| Compound | Symmetry | Case | Theory | Remark | Result | measured |
|---|---|---|---|---|---|---|
| ZrPd6In | P4/mmm | - | PBEsol | - | cell volume per atom 15.6 Å³/atom | - |
| TaNb3Ir2Al6 | #156 | - | PET-OMat-S (machine-learned potential) | - | formation energy from the elements -0.59 eV/atom | - |
| CaSnN2 | #166 | neutral V_Sn center, 28-atom cell | PBEsol | - | net spin magnetization integrated over the cell 3.99 Bohr magnetons; maximum local spin moment 0.361 Bohr magnetons | - |
| Pt3Cu2 | P4/m | (110) surface, 12.9 Å film | HSE06 | doubtful: it includes the strain energy of another functional's geometry | surface energy 1.92 J/m2 | - |
| CrSnO4 | #119 | neutral Cr_Sn center, 30-atom cell | PBEsol | - | mean radial displacement of the defect's first coordination shell (positive outward) -0.147 Å; largest displacement magnitude among host-lattice atoms 0.194 Å | - |
| ScHf5C6 | C2/m | (010) surface, 14.7 Å film | HSE12s | - | calculated band gap Eg 0.00 eV | - |
| CoRe2O8 | #164 | two-dimensional structure, 1 layer | PBEsol+DMFT | - | largest screened d-shell local moment in the paramagnetic phase 2.786 Bohr magnetons; maximum short-time (τ = 0) d-shell moment 2.838 Bohr magnetons | - |
| Y2Co3Ge | #166 | neutral Co_Y center, 24-atom cell | r²SCAN | - | mean radial displacement of the defect's first coordination shell (positive outward) -0.059 Å; largest displacement magnitude among host-lattice atoms 0.385 Å | - |
| Cs2MoOBr5 | #107 | N_O center, 1 in 4 | PBEsol | doubtful: the moment doesn't fit the electron count, so bands are partly filled on this k-mesh | net spin magnetization integrated over the cell 2.747 Bohr magnetons; maximum local spin moment 0.408 Bohr magnetons | - |
| half-Heusler ZrIrAs | - | Ru_Ir center, 1 in 8 | SCAN+rVV10 | - | calculated widest band gap in the vicinity of the Fermi level 0.347 eV; calculated energy separation between the highest filled and lowest empty states 0.000 eV | - |
| BaIrPdO6 | #149 | (11-20) facet, 7.8 Å film | HSE06 | doubtful: the run may have ended in a false, metastable or unconverged electronic or spin state | calculated band gap Eg 0.81 eV | - |
| Cd2OS | #8 | (010) facet, 3.9 Å film | LDA | doubtful: it includes the strain energy of another functional's geometry | surface energy 0.55 J/m2 | - |
| Li2TiTeO6 | #146 | Zr_Ti center, 1 in 4 | PBEsol | - | substitutional energy -0.87 eV | - |
| Rb2MoCl4Br2 | #139 | - | optPBE-vdW | doubtful: it includes the strain energy of another functional's geometry | formation energy from the elements -1.59 eV/atom | - |
| Sc6Ga2N | #225 | (111) facet, 5.0 Å film | SOGGA | doubtful: it includes the strain energy of another functional's geometry | surface energy 1.50 J/m2 | - |
| LuSc3C2F4 | #8 | - | PET-MAD-S 1.6+D3(BJ) (machine-learned potential) | doubtful: it relaxed to a cell whose proportions differ from the given one's by over 8% | shear sound speed (polycrystalline) 3.236 km s⁻¹; Debye temperature (elastic) 460.3 K | - |
| IrPdZnSn | I-4m2 | (100) surface, 6.2 Å film | PBEsol | - | DOS near EF (about ±0.2 eV) 0.514 states/eV per atom | - |
| ThAsS | #129 | (101) facet, 14.3 Å film | SG4 | - | DOS near EF (about ±0.2 eV) 0.372 states/eV per atom | - |
| perovskite NaCoF3 | - | (001) facet, 10.7 Å film | PBEsol | not the ground state | net spin moment 0.60 μB/atom | - |
| A15 tungsten | - | Ca_W center (12-fold site), 1 in 32 | SevenNet-0 (machine-learned potential) | - | substitutional energy 3.34 eV | - |
| MgCdZn4O6 | #12 | - | MACE-MPA-0 (machine-learned potential) | - | compression modulus 149 GPa | - |
| magnesium zirconate (MgZrO3) | #148 | (0001) facet, 9.4 Å film | PBEsol | - | electron affinity 1.42 eV | - |
| Ti7BiGa4N4 | #187 | middle pair | OFR2 | doubtful: it includes the strain energy of another functional's geometry | pair interaction energy E_int (negative values indicate attraction) -0.418 eV | - |
| HfTeSe4 | #12 | two-dimensional structure, 2 layers | HSE03+SOC | - | calculated minimum direct band gap 1.033 eV; hole effective mass (harmonic mean over directions) 0.211 m_e | - |
| Na3Fe3Se6H2O22 | #1 | close pair | LDA+U | - | calculated energy separation between the highest filled and lowest empty states 0.111 eV | - |
| Pt2Ni5Ga2 | C2/m | (100) surface, 10.5 Å film | BLYP | - | calculated band gap Eg 0.00 eV | - |
| La2Ni2O5 | #84 | - | PET-MAD-S 1.6 (machine-learned potential) | - | compression modulus 134 GPa | - |
| LiSr3IrO6 | #167 | Ru_Ir center, 1 in 4 | LDA | doubtful: it includes the strain energy of another functional's geometry | substitutional energy -0.44 eV | - |
| Hf4NbMoC4N2 | #5 | - | PET-MAD-S 1.6 (machine-learned potential) | - | formation energy from the elements -1.03 eV/atom | - |
| NbNiSi2 | P4/nmm | (100) surface, 5.3 Å film | PBEsol | - | surface energy 2.55 J/m2 | - |
| RbNdS2 | #166 | - | PBEsol | - | cell volume per atom 28.0 Å³/atom | volume 29.06 Å³/atom (293 K, diffraction) |
| YScInN3 | #129 | neutral V_Y center, 48-atom cell | PBEsol | - | calculated widest band gap in the vicinity of the Fermi level 0.405 eV; calculated energy separation between the highest filled and lowest empty states 0.000 eV | - |